Simulation summary

Task: estimate the PBEsol result for Au5Sn [R32].
Answer: volume 17.9 Å³/atom
Experimentally, it has a volume of 17.88 Å³/atom (diffraction).

Task: estimate the PET-OMat-S (machine-learned potential) result for Cu4 In3 Sn1 [Pmm2] (under uniaxial strain of +1% in the [100] direction).
Answer: volume 18.3 Å³/atom

Task: estimate the r2SCAN result for Ge5 Si1 Sn2 [R3m].
Answer: volume 25.4 Å³/atom

Q: What does PBEsol give for Ta1 W1 [Cmmm] (under uniaxial strain of -4.5% in the [010] direction)?
A: The volume is 16.3 Å³/atom.

Task: estimate the PET-OMAD-S (machine-learned potential) result for Ge1 Si1 Ti1 Zr1 [Pmmm].
Answer: volume 16.5 Å³/atom

Task: estimate the rigid-ion Morse (force field) result for Mg4GeSiO8 [I-4].
Answer: volume 12.0 Å³/atom

Task: estimate the PBE+D3(BJ) result for Bi1 S3 Sb1 [P2_1/m].
Answer: volume 24.8 Å³/atom

Q: What does r2SCAN give for In1 N4 Sc3 [C2/m] (C2/m atomic arrangement with 42% mixed pairs)?
A: The volume is 11.8 Å³/atom.